Relaxed structures from a DFT study of Mo on Ti's site in BaTiO3 (R3m)

They can include metastable forms and reference structures, such as a clean host or a free molecule. Learned potentials proposed many of the starting structures, and made any amorphous part.

A periodic cell (Ba12MoO36Ti11, charge -2), relaxed in DD-RSH-CAM with forces of up to 0.14 eV/Å left:
60
Lattice="-5.6797 6.5584 -4.6628 2.8399 8.198 4.6628 5.6797 6.5584 -4.6628" pbc="T T T"
Ba 0.003 13.107 -9.311
Ba 0.003 9.835 -6.98
O 1.483 12.241 -6.987
O -2.845 9.754 -6.903
O 2.837 9.771 -6.892
O 1.473 17.246 -6.908
Mo 0.006 13.097 -5.79
Ba -2.847 11.447 -4.676
O -2.83 6.497 -4.569
Ba 0.006 6.537 -4.647
O 2.819 6.501 -4.595
O -1.418 8.989 -4.562
O 4.262 9.034 -4.602
Ba 2.851 11.463 -4.644
O -1.459 13.939 -4.554
O 2.844 16.395 -4.56
O 1.387 9.006 -4.545
O -0.005 11.358 -4.527
O 1.495 13.989 -4.535
O 4.223 13.973 -4.536
Ti 0.023 9.819 -3.551
Ti 2.838 14.76 -3.586
Ti 5.671 9.742 -3.536
O 4.16 5.659 -2.368
O 5.674 8.307 -2.366
Ba -2.842 8.171 -2.334
Ba 2.847 8.193 -2.325
Ba 0.014 13.09 -2.301
Ba 5.677 13.098 -2.337
O -1.382 5.745 -2.22
O 1.372 5.742 -2.237
O -0.004 8.133 -2.201
O 1.444 10.647 -2.217
O -1.459 10.653 -2.224
O 4.21 10.687 -2.244
O -2.821 13.068 -2.214
O 2.829 13.08 -2.224
O -1.381 15.563 -2.217
O 1.391 15.586 -2.223
O 4.293 15.602 -2.215
Ti 5.689 16.386 -1.257
Ti 0.002 6.486 -1.232
Ti -2.841 11.453 -1.247
Ti 2.861 11.526 -1.203
Ti 0.017 16.394 -1.247
Ba 0.02 9.828 -0.01
Ba 5.671 9.849 -0.014
O 1.389 2.481 0.067
O -0.008 4.942 0.062
O 1.471 7.381 0.129
O 2.85 9.759 0.125
O -1.383 12.296 0.084
O 1.405 12.28 0.087
O 4.232 12.255 0.057
O 7.059 12.286 0.062
Ti 2.858 8.175 1.091
Ti -0.072 13.136 1.111
Ti 5.766 13.153 1.113
Ba 2.844 11.469 2.315
O 1.382 9.021 2.445

A periodic cell (Ba12MoO36Ti11, charge -2, net moment 2 μB), relaxed in DD-RSH-CAM with forces of up to 0.16 eV/Å left:
60
Lattice="-5.6797 6.5584 -4.6628 2.8399 8.198 4.6628 5.6797 6.5584 -4.6628" pbc="T T T"
Ba 0.004 9.855 -6.956
O 1.501 12.24 -7.012
O -2.861 9.77 -6.934
O 2.837 9.751 -6.889
O 1.48 17.238 -6.889
Mo 0.003 13.102 -5.794
Ba -5.676 6.56 -4.659
O -1.517 8.944 -4.661
Ba -2.828 11.448 -4.667
Ba 2.826 11.453 -4.652
O -2.838 6.473 -4.586
O 2.821 6.493 -4.58
O 1.428 8.961 -4.584
O 4.269 9.044 -4.581
O -0.012 11.45 -4.605
O 1.493 13.983 -4.557
O 2.854 16.368 -4.552
O 4.214 13.961 -4.534
Ti 5.661 9.758 -3.564
Ti 2.859 14.773 -3.586
Ti 0.037 9.786 -3.486
Ba -2.836 8.172 -2.363
O 4.174 5.685 -2.345
Ba 2.842 8.192 -2.32
O 5.673 8.307 -2.344
Ba 0.011 13.104 -2.327
Ba 5.687 13.098 -2.336
O 1.385 15.583 -2.26
O -1.381 5.725 -2.214
O 1.376 5.727 -2.216
O -0.003 8.085 -2.177
O -1.457 10.645 -2.23
O 1.498 10.689 -2.191
O 4.224 10.702 -2.222
O -2.816 13.051 -2.199
O 2.835 13.101 -2.221
O -1.409 15.557 -2.215
O 4.282 15.583 -2.237
Ti -2.831 11.452 -1.258
Ti 0.002 6.473 -1.231
Ti 2.857 11.53 -1.219
Ti 0.064 16.416 -1.247
Ti 5.646 16.394 -1.242
Ba 0.032 9.822 -0.002
Ba 5.669 9.855 -0.006
Ba 2.836 14.738 0.012
O 1.36 2.496 0.073
O -0.01 4.921 0.097
O 1.471 7.382 0.146
O 4.204 7.412 0.124
O 2.843 9.779 0.138
O -1.38 12.271 0.082
O 1.412 12.289 0.099
O 4.264 12.29 0.086
O 7.062 12.287 0.08
Ti 2.844 8.209 1.109
Ti -0.057 13.127 1.086
Ti 5.748 13.137 1.094
Ba 2.841 11.452 2.325
O 1.379 9.008 2.46

A periodic cell (Ba12MoO36Ti11, charge -4), relaxed in DD-RSH-CAM with forces of up to 0.16 eV/Å left:
60
Lattice="-5.6797 6.5584 -4.6628 2.8399 8.198 4.6628 5.6797 6.5584 -4.6628" pbc="T T T"
Ba -0.003 13.131 -9.292
Ba 0.008 9.849 -6.961
O 1.515 12.244 -7.041
O -2.841 9.795 -6.93
O 2.851 9.813 -6.929
O 1.45 17.24 -6.928
Ti -2.836 8.216 -5.827
Mo 0.007 13.114 -5.786
O -2.822 6.537 -4.621
Ba 0.011 6.55 -4.629
O 2.829 6.53 -4.598
O -4.246 9.039 -4.619
O -1.427 9.01 -4.597
O 1.426 9.015 -4.578
O 4.256 9.045 -4.604
O 0.006 11.38 -4.553
Ba 2.857 11.471 -4.632
O 4.245 13.965 -4.579
O 2.834 16.414 -4.599
O 1.405 18.846 -4.612
O 1.484 13.997 -4.543
Ti -2.922 4.954 -3.478
Ti 2.924 4.957 -3.483
Ti 5.67 9.777 -3.457
Ti 0.016 9.872 -3.515
Ti 2.79 14.748 -3.535
O 4.175 5.674 -2.365
O 5.681 8.296 -2.372
Ba -0.001 3.287 -2.319
O -1.389 5.759 -2.253
Ba -2.839 8.187 -2.311
Ba 2.842 8.204 -2.309
O -1.45 10.663 -2.252
O 1.438 10.659 -2.254
O 4.237 10.682 -2.266
Ba 0.004 13.114 -2.297
O 2.832 13.108 -2.261
Ba 5.673 13.119 -2.316
O 1.392 5.751 -2.241
O 0.001 8.145 -2.233
O -2.836 13.097 -2.233
O -1.403 15.586 -2.234
O 1.407 15.604 -2.25
O 4.299 15.627 -2.217
Ti 0.003 6.526 -1.176
Ti -2.839 11.469 -1.178
Ti 5.68 16.403 -1.2
Ti 2.841 11.515 -1.142
Ba 2.832 4.921 0.019
O 0.001 4.968 0.023
Ba 0.011 9.829 0.024
Ba 5.666 9.847 0.02
O -1.401 12.295 0.046
O 1.457 12.273 0.019
O 4.228 12.264 0.03
O 1.433 7.393 0.094
O 4.194 7.422 0.135
O 2.839 9.815 0.08
Ti 2.891 8.174 1.132
O 1.378 9.046 2.464

A periodic cell (Ba12MoO36Ti11, charge -4), relaxed in DD-RSH-CAM with forces of up to 0.12 eV/Å left:
60
Lattice="-5.6797 6.5584 -4.6628 2.8399 8.198 4.6628 5.6797 6.5584 -4.6628" pbc="T T T"
Ba -0.007 9.843 -6.964
O 1.513 12.243 -6.985
O -2.855 9.805 -6.933
O 2.85 9.79 -6.937
O 1.477 17.282 -6.906
Ti -2.826 8.282 -5.822
Ti 2.848 8.285 -5.811
Mo 0.01 13.113 -5.783
O -4.21 8.973 -4.674
O -1.486 8.966 -4.658
O 1.479 8.955 -4.683
O 4.197 8.974 -4.688
O 2.838 16.517 -4.651
O -2.822 6.494 -4.576
O 2.817 6.502 -4.601
Ba 0.003 6.57 -4.634
O 0.016 11.404 -4.563
Ba 2.837 11.485 -4.63
O 1.496 13.965 -4.582
Ba -0.011 16.408 -4.615
Ti 2.864 4.963 -3.526
Ti 0.003 9.827 -3.452
Ti 5.681 9.839 -3.467
Ti 2.841 14.787 -3.444
Ba 0.015 3.278 -2.314
O 4.184 5.695 -2.335
O 1.415 5.751 -2.26
Ba -2.851 8.186 -2.316
O 0.021 8.18 -2.281
Ba 2.836 8.197 -2.293
O 5.681 8.268 -2.333
Ba -0.012 13.147 -2.303
Ba 5.694 13.141 -2.311
O -1.433 15.556 -2.267
O 4.269 15.567 -2.303
O -1.36 5.752 -2.248
O -1.47 10.707 -2.225
O 1.478 10.679 -2.182
O 4.204 10.702 -2.203
O -2.84 13.133 -2.234
O 2.84 13.058 -2.194
O 1.352 15.605 -2.246
Ti -0.053 6.532 -1.158
Ti -2.845 11.416 -1.198
Ti 2.846 11.505 -1.187
Ba -0.001 0.027 0
O 0.009 4.925 0.034
Ba 2.83 4.936 0.013
O -1.324 7.341 -0.021
Ba 0.013 9.821 0.041
O 1.468 7.383 0.083
O 4.206 7.408 0.115
O 2.837 9.797 0.127
O -1.374 12.332 0.081
O 1.406 12.3 0.107
O 4.253 12.294 0.101
O 7.043 12.33 0.084
Ti -0.048 13.135 1.106
Ti 2.838 8.208 1.179
O 1.397 8.993 2.386

A periodic cell (Ba12MoO36Ti11, charge -2, net moment 2 μB), relaxed in DD-RSH-CAM with forces of up to 0.14 eV/Å left:
60
Lattice="-5.6797 6.5584 -4.6628 2.8399 8.198 4.6628 5.6797 6.5584 -4.6628" pbc="T T T"
Ba 0.018 9.841 -6.972
O 1.507 12.256 -6.983
O -2.823 9.783 -6.892
O 2.839 9.785 -6.884
Mo 0.007 13.108 -5.795
O -2.819 6.539 -4.57
O 2.838 6.498 -4.57
O 4.245 9.032 -4.607
Ba -2.85 11.458 -4.641
Ba 2.868 11.457 -4.638
O -1.387 9.029 -4.541
O 1.383 9.026 -4.537
O 0.003 11.394 -4.539
O 1.477 13.969 -4.524
O 4.218 13.97 -4.529
O 2.834 16.338 -4.524
Ti 2.866 14.764 -3.554
Ti -0.011 9.806 -3.535
Ti 5.754 9.795 -3.504
O 5.664 8.264 -2.357
O 7.018 10.638 -2.36
O 4.196 5.677 -2.339
Ba -2.829 8.195 -2.317
Ba 2.845 8.219 -2.336
O -1.442 10.654 -2.259
Ba -0.002 13.101 -2.307
Ba 5.682 13.099 -2.337
O -1.368 5.775 -2.231
O 1.379 5.762 -2.234
O -0.007 8.174 -2.224
O 1.442 10.681 -2.21
O 4.188 10.699 -2.23
O 2.83 13.087 -2.201
O -1.355 15.614 -2.217
O 1.394 15.605 -2.209
O 4.288 15.6 -2.207
Ti 0.007 16.396 -1.266
Ti 0.014 6.492 -1.235
Ti -2.814 11.472 -1.171
Ti 2.839 11.487 -1.195
Ti 5.714 16.429 -1.237
Ba 0.002 0.026 0.003
O -0.019 4.946 0.034
Ba 0.022 9.841 -0.003
Ba 5.657 9.85 -0.02
Ba 2.859 14.745 0.003
O 1.388 2.489 0.06
O 1.442 7.419 0.081
O 4.197 7.427 0.088
O 2.832 9.829 0.109
O -1.353 12.338 0.096
O 1.403 12.322 0.107
O 4.288 12.294 0.099
O 7.069 12.297 0.061
Ti 2.815 8.133 1.106
Ti 5.742 13.15 1.098
Ti -0.044 13.167 1.103
O 2.828 6.666 2.345
Ba 2.844 11.469 2.317
O 1.372 9.053 2.435

A periodic cell (Ba12MoO36Ti11, charge -2, net moment 2 μB), relaxed in HSE06 with forces of up to 0.12 eV/Å left:
60
Lattice="-5.6797 6.5584 -4.6628 2.8399 8.198 4.6628 5.6797 6.5584 -4.6628" pbc="T T T"
Ba 0.014 9.839 -6.971
O 1.498 12.255 -6.981
O -2.827 9.79 -6.892
O 2.838 9.793 -6.89
Mo 0.006 13.107 -5.792
Ba 5.682 6.583 -4.653
O -2.823 6.548 -4.573
O 2.836 6.503 -4.572
O 4.233 9.024 -4.611
Ba -2.851 11.457 -4.638
Ba 2.87 11.457 -4.634
O -1.394 9.027 -4.545
O 1.385 9.021 -4.545
O 0.004 11.403 -4.545
O 1.471 13.964 -4.536
O 4.225 13.971 -4.538
O 2.834 16.345 -4.536
Ti 2.87 14.766 -3.553
Ti -0.011 9.8 -3.538
Ti 5.754 9.797 -3.492
O 4.201 5.682 -2.334
Ba -2.825 8.193 -2.314
Ba 2.843 8.215 -2.33
O 5.666 8.26 -2.348
O 7.023 10.639 -2.35
O -1.444 10.66 -2.258
Ba 0.006 13.102 -2.299
Ba 5.679 13.104 -2.328
O -1.376 5.775 -2.231
O 1.385 5.765 -2.236
O -0.007 8.185 -2.227
O 1.44 10.677 -2.216
O 4.2 10.693 -2.236
O 2.833 13.09 -2.209
O -1.366 15.611 -2.222
O 1.397 15.603 -2.215
O 4.282 15.596 -2.215
Ti 0.006 16.394 -1.261
Ti 0.012 6.493 -1.229
Ti -2.813 11.471 -1.171
Ti 2.84 11.475 -1.199
Ti 5.72 16.432 -1.233
O -0.02 4.956 0.036
Ba 0.024 9.842 0.004
Ba 5.664 9.853 -0.005
Ba 2.853 14.741 0.005
O 1.389 2.49 0.063
O 1.439 7.418 0.081
O 4.207 7.421 0.089
O 2.835 9.838 0.099
O -1.364 12.334 0.087
O 1.405 12.318 0.105
O 4.286 12.295 0.1
O 7.076 12.295 0.057
Ti 2.819 8.133 1.116
Ti 5.741 13.148 1.101
Ti -0.046 13.162 1.101
O 2.827 6.656 2.346
Ba 2.844 11.474 2.325
O 1.381 9.048 2.431

A periodic cell (Ba12MoO36Ti11, charge -4), relaxed in HSE06 with forces of up to 0.20 eV/Å left:
60
Lattice="-5.6797 6.5584 -4.6628 2.8399 8.198 4.6628 5.6797 6.5584 -4.6628" pbc="T T T"
Ba -0.007 9.837 -6.961
O 1.498 12.25 -6.975
O -2.854 9.81 -6.931
O 2.847 9.793 -6.934
O 1.466 17.272 -6.914
Ti -2.822 8.282 -5.817
Ti 2.844 8.287 -5.801
Mo 0.009 13.111 -5.786
O -4.216 8.979 -4.667
O -1.474 8.97 -4.652
O 1.47 8.961 -4.67
O 4.207 8.978 -4.679
O -2.824 6.5 -4.576
O 2.82 6.512 -4.604
Ba 0.003 6.567 -4.629
O 0.015 11.412 -4.569
Ba 2.839 11.484 -4.622
O 1.49 13.961 -4.587
Ba -0.011 16.406 -4.61
O 2.841 16.499 -4.646
Ti 2.867 4.972 -3.52
Ti 0.002 9.834 -3.454
Ti 5.682 9.826 -3.459
Ti 2.841 14.779 -3.445
Ba 0.015 3.284 -2.313
O 4.198 5.703 -2.331
O 1.418 5.752 -2.264
Ba -2.844 8.191 -2.31
O 0.02 8.194 -2.287
Ba 2.831 8.201 -2.285
O 5.683 8.26 -2.33
Ba -0.011 13.142 -2.304
Ba 5.693 13.139 -2.307
O -1.434 15.555 -2.272
O 1.364 15.599 -2.251
O 4.259 15.56 -2.307
O -1.368 5.751 -2.247
O -1.46 10.696 -2.235
O 1.468 10.675 -2.197
O 4.217 10.692 -2.217
O -2.84 13.129 -2.242
O 2.841 13.065 -2.206
Ti -2.847 11.411 -1.194
Ti 2.849 11.5 -1.193
Ti -0.056 6.536 -1.148
Ba 0 0.027 -0.002
O 0.009 4.916 0.041
Ba 2.826 4.938 0.02
O -1.336 7.346 -0.011
Ba 0.012 9.823 0.044
O 1.458 7.384 0.077
O 4.217 7.402 0.098
O 2.838 9.808 0.112
O -1.381 12.327 0.082
O 1.403 12.301 0.104
O 4.257 12.297 0.097
O 7.052 12.325 0.08
Ti -0.053 13.139 1.115
Ti 2.842 8.211 1.178
O 1.406 8.991 2.379

A periodic cell (Ba12MoO36Ti11, charge -4), relaxed in DD-RSH-CAM with forces of up to 0.15 eV/Å left:
60
Lattice="-5.6797 6.5584 -4.6628 2.8399 8.198 4.6628 5.6797 6.5584 -4.6628" pbc="T T T"
Ba 0.01 13.127 -9.31
O -2.85 9.824 -6.975
Ba -0.002 9.833 -6.965
O 1.483 12.27 -6.99
O 2.84 9.734 -6.914
O 1.477 17.262 -6.879
Ti 2.854 8.267 -5.781
Mo 0.003 13.113 -5.781
Ti -2.836 8.221 -5.732
O 1.478 8.935 -4.661
O -4.204 9.007 -4.701
O -1.461 8.978 -4.685
O 4.209 8.966 -4.677
O 2.825 6.489 -4.595
Ba 0.013 6.554 -4.649
O 0.015 11.405 -4.562
Ba 2.853 11.497 -4.623
O 1.495 13.958 -4.557
O 4.249 13.956 -4.585
Ba -0.001 16.414 -4.621
O 2.844 16.369 -4.585
Ti -2.843 4.914 -3.479
Ti 0.012 9.83 -3.457
Ti 2.844 14.819 -3.488
Ti 5.687 9.85 -3.441
Ba 0.023 3.277 -2.307
O 4.187 5.698 -2.33
Ba -2.843 8.2 -2.296
Ba 2.848 8.194 -2.3
O 5.683 8.261 -2.336
O -2.85 13.101 -2.263
Ba 0.009 13.149 -2.29
Ba 5.686 13.14 -2.311
O 4.242 15.538 -2.301
O 1.443 15.574 -2.327
O -1.35 5.796 -2.209
O 1.379 5.777 -2.221
O 0.005 8.196 -2.247
O -1.48 10.68 -2.228
O 1.483 10.691 -2.196
O 4.2 10.714 -2.201
O 2.837 13.093 -2.231
Ti 0.004 6.533 -1.171
Ti -2.784 11.497 -1.206
Ti 2.833 11.502 -1.182
O -0.001 14.816 -0.051
Ba 2.833 4.926 0.016
O -1.496 12.267 0
O -0.003 4.945 0.062
O 1.43 7.4 0.075
O 4.184 7.41 0.105
Ba 0.011 9.832 0.051
O 2.824 9.824 0.096
O 1.424 12.309 0.069
O 4.254 12.31 0.101
O 7.048 12.305 0.079
Ti 5.736 13.099 1.14
Ti 2.844 8.24 1.179
O 4.23 9.006 2.344
O 1.417 8.977 2.381
